Calculated properties

Within revPBE, WTaSe4 (P-6m2, No. 187) (uniaxially strained by +2% along [11-20]) is found to have a density of states within about 0.2 eV of the Fermi level of 0.427 states/eV per atom. Within SCAN, Cr3GaO (Pm-3m) (on the lattice of Cr3GaN) is found to have a density of states within about 0.2 eV of the Fermi level of 0.825 states/eV per atom, a spin polarisation near the Fermi level of 1.90 % and a largest spin moment on one atom of 1.053 μB. Within revTPSS, ZrMo3N4 (P-3m1) (at 3 GPa) is found to have a density of states within about 0.2 eV of the Fermi level of 0.379 states/eV per atom. ordered Si0.5Sn0.5 (P3m1, No. 156) was studied in DFT (PBE), where its density of states within about 0.2 eV of the Fermi level equals 0.151 states/eV per atom. AgCuRu (I4mm, No. 107) (biaxially strained by +1.5% in the (110) plane) was studied in WC, where its density of states within about 0.2 eV of the Fermi level equals 0.884 states/eV per atom and its mean Fermi velocity equals 3.945 10⁵ m/s. InGa2PBi2 (I-4m2) (-1% uniaxial strain along [100]) was studied in DFT (PBEsol), where its density of states within about 0.2 eV of the Fermi level equals 0.155 states/eV per atom, its energy relative to the unstrained cell equals 0.402 meV/atom and its uniaxial stress, positive in tension equals -0.404 GPa. Within DFT (PBE), CSi7 (R3) (remark: doubtful) is found to have a density of states within about 0.2 eV of the Fermi level of 0.127 states/eV per atom. In experiments on CoTi (Pm-3m), the C11 is 203 GPa (rectangular parallelepiped resonance), the C12 is 129 GPa (rectangular parallelepiped resonance) and the C44 is 68 GPa (rectangular parallelepiped resonance). CoTi (Pm-3m) was studied in DFT (PBEsol), where its density of states within about 0.2 eV of the Fermi level equals 1.172 states/eV per atom, its mean Fermi velocity equals 3.252 10⁵ m/s, its elastic constant C11 equals 232.0 GPa, its elastic constant C12 equals 155.1 GPa and its elastic constant C44 equals 65.66 GPa. Within DFT (LDA), Sn2Zn3Pt3 (Pmm2, No. 25) is found to have a density of states within about 0.2 eV of the Fermi level of 0.307 states/eV per atom. Within RPBE, a sheet of NbSnS4 (+0.75% uniaxial strain in its plane, at right angles to a shortest lattice vector) is found to have a density of states within about 0.2 eV of the Fermi level of 0.451 states/eV per atom. MgAg2Al (Fm-3m) was studied in r2SCAN+rVV10, where its density of states within about 0.2 eV of the Fermi level equals 0.196 states/eV per atom and its mean Fermi velocity equals 13.75 10⁵ m/s. Within LDA (VWN), CoPd2Si6 (I4/mmm) is found to have a density of states within about 0.2 eV of the Fermi level of 0.226 states/eV per atom.